Calculated properties

| Formula | Space group | Case | Method | Remark | Result | measured |
|---|---|---|---|---|---|---|
| MgZnSe<sub>2</sub> | No. 160 | - | vdW-DF-cx | - | mean atomic volume 24.4 Å3/atom | - |
| Mg<sub>2</sub>CuCd | No. 225 | - | DFT-LDA | - | ΔE<sub>f</sub> -0.07 eV/atom | - |
| VPt<sub>3</sub>Se<sub>8</sub> | No. 164 | [1-100] axis strained uniaxially by -1% | PBE+D3(BJ) | - | lattice constant a 7.370 Å; unit-cell edge length c 5.048 Å; density 8.809 g/cc; mean nearest-neighbour distance 2.513 Å; smallest first-neighbour distance of platinum 2.499 Å; longest Pt bond length in the first coordination shell 2.533 Å | - |
| In8Te3Se3S2 | Pm | - | DFT-LDA | doubtful: it includes the strain energy of another functional's geometry | ΔE<sub>f</sub> -0.40 eV/atom | - |
| CoGe | No. 221 | at the lattice parameters of CoFe | WC | - | computed bandgap energy 0.00 eV | unstrained CoGe (P213): band gap = 0 eV (metallic, no gap) |
| W3VS2Se6 | Pm | - | PBE+D3(BJ) | - | average nearest-neighbor distance at the 6-coordinate V site 2.444 Å | - |
| LuAgV<sub>4</sub>O<sub>12</sub> | No. 2 | - | r2SCAN+D3(BJ) | doubtful | electron band mass 2.57 m_e | - |
| BaNCSCl | P21/m | -1.5% uniaxial strain along [010] | DFT (PBEsol) | - | strain energy per atom 0.489 meV/atom; longitudinal stress in uniaxial tension (+) or compression (−) -0.463 GPa | - |
| HgCr2S4 | Fd-3m | -3% uniaxial strain along [110] | r2SCAN meta-GGA | - | net spin moment 0.86 μ_B/atom | unstrained HgCr2S4 (spinel, Fd-3m): saturation moment per atom = 0.764 μB |
| Mo<sub>2</sub>SSe<sub>2</sub>Te | No. 156 | [0001] axis strained uniaxially by -2.25% | DFT (PBEsol) | - | computed bandgap energy 0.28 eV | - |
| TiPtSe<sub>2</sub>Te<sub>2</sub> | - | freestanding sheet, +2% uniaxial strain along the shortest lattice vector | DFT (PBEsol) | - | mean density of states in a window of roughly ±0.2 eV centred on E<sub>F</sub> 0.307 states/eV per atom; strain energy per atom 1.831 meV/atom; uniaxial stress (tension positive) 0.918 N/m | - |
| MoSSe | P-6m2 | +1.2% biaxial strain in the (0001) plane | GFN1-xTB (tight binding) | doubtful: it relaxed to a cell whose proportions differ from the given one's by over 8% | electron band mass 0.80 m_e | - |
| Zn<sub>6</sub>PAs<sub>3</sub> | No. 166 | - | DFT (PBEsol) | - | density 5.560 g/cc; mean nearest-neighbour distance 2.464 Å; lattice constant a 8.117 Å; unit-cell edge length c 10.18 Å; average nearest-neighbor distance at the 4-coordinate Zn site 2.506 Å | - |
| NiAgCuAl | F-43m | - | PET-OMat-S (machine-learned potential) | - | lowest zone-center optical phonon frequency (negative if imaginary) 144.7 cm⁻¹ | - |
| TiV<sub>2</sub>RuO<sub>6</sub> | No. 146 | (0001) plane strained biaxially by +0.5% | DFT (PBEsol) | - | strain perpendicular to the (0001) plane -0.616 % | - |
| Mg<sub>2</sub>ZnO<sub>3</sub> | No. 194 | - | optB86b-vdW+U | doubtful: it includes the strain energy of another functional's geometry | energy per atom referenced to the P-3m1 atomic arrangement -4.744 meV/atom | - |